When a (001) slab of Nb1 Ta10 (space group C2/m, #12) (d_slab = 7.1 Å) is calculated with rev-vdW-DF2, the workfunction is 4.04 eV.
When an indium dopant on a germanium site (InGe) (4-fold site) in titanite-type CaGe2O5 (space group C2/c, #15) (1/8 substitution) is calculated with r2SCAN, the unit-cell edge length a is 6.637 Å, the cell parameter along the b axis is 8.905 Å, the c lattice constant is 7.037 Å, the average of the 4 shortest interatomic distances from the doping site is 2.005 Å and the change in average atomic volume is 3.737 %.
When a (110) slab of O4 Sn1 Zn2 (space group Cmmm, #65) (d_slab = 4.8 Å) is calculated with r2SCAN, the EA is 4.12 eV. Measurements on O4 Sn1 Zn2 (Fd-3m) find an electron affinity of 4.33 eV.
We ran r2SCAN+rVV10 on neutral carbon in an interstitial position (C_i) in Co1 Ni2 Sb1 (space group P4/mmm, #123) (32 atoms per supercell) and found that its electronic DOS in a window of about ±0.4 eV centered on the Fermi energy is 0.742 states/eV per atom.
We ran r2SCAN+D3(BJ) on a neutral barium vacancy defect (VBa) in Ba1 S1 Se1 (space group Cmcm, #63) (pure-element reservoirs, 30-atom supercell) and found that its E_form is 6.23 eV.
When a (10-10) slab of Ca3 In2 Mg3 (space group P-62m, #189) (d_slab = 6.9 Å) is calculated with PBEsol, the E_surf is 0.84 J m-2.
We ran PBEsol on a bismuth dopant on a tellurium site (BiTe) (next to 2 Hf and 1 Zr) in a sheet of ordered Hf0.5Zr0.5STe (8.33% Bi doping) and found that its workfunction is 4.91 eV.
We ran HSE06 on a (100) slab of Cu1 F1 S1 Sr1 (space group P4/nmm, #129) (d_slab = 9.7 Å) and found that its computed VBM–CBM gap is 2.63 eV. Experiment gives bulk Cu1 F1 S1 Sr1 (P4/nmm) a band gap of 3.1 eV.
When a phosphorus dopant on a bismuth site (PBi) in Bi1 Ca2 O1 Sb1 Sr2 (space group I4mm, #107) (1/5 substitution) is calculated with PET-OMat-S (machine-learned potential), the energy of substitution is -0.37 eV.
We ran PET-OMAD-S (machine-learned potential) on an iodine dopant on a selenium site (ISe) (4-fold site) in Ba1 Cu1 Sc1 Se3 (space group Cmcm, #63) (1/18 substitution) and found that its energy of substitution is 1.21 eV.
When a (010) slab of La6 N1 S2 Se3 (space group C2/m, #12) (d_slab = 6.1 Å) is calculated with r2SCAN+D4+SOC, the workfunction is 2.68 eV.
We ran PBEsol on neutral antisite tantalum on the niobium sublattice (TaNb) in N3 Nb1 Ta2 (space group Amm2, #38) (30 atoms per supercell) and found that its electronic DOS in a window of about ±0.4 eV centered on the Fermi energy is 0.106 states/eV per atom.
When Ag2 Cu3 Ni1 Sn2 (space group Pmm2, #25) is calculated with r2SCAN+rVV10, the electronic DOS in a window of about ±0.4 eV centered on the Fermi energy is 0.344 states/eV per atom.
We ran r2SCAN on a neutral magnesium vacancy defect (VMg) in Ag1 Au1 Mg2 (space group P4/mmm, #123) (pure-element reservoirs, 32-atom supercell) and found that its E_form is 1.61 eV.
When ordered GaP0.75As0.25 (space group Cc, #9) is calculated with HSE06, the computed largest spacing between adjacent energy levels near the Fermi level is 1.970 eV and the computed energy of the lowest unoccupied state relative to the highest occupied state is 1.970 eV. In the lab, GaP0.75As0.25 (alloy, F-43m) shows a band gap of 2.12 eV (300 K, indirect, single-crystal epitaxial film, optical measurement).
When Sn substituting for Nb in fergusonite YNbO4 (space group C2/c) (1 in 4) is calculated with HSE06, the computed largest spacing between adjacent energy levels near the Fermi level is 4.372 eV, the computed energy of the lowest unoccupied state relative to the highest occupied state is 0.282 eV, the net magnetic moment of the simulation cell (spin only) is 1 μ_B and the largest atomic spin magnetic moment is 0.356 μ_B. Measurements on undoped YNbO4 (monoclinic fergusonite, C2/c) find a band gap of 4.55 eV (powder, UV-vis diffuse reflectance).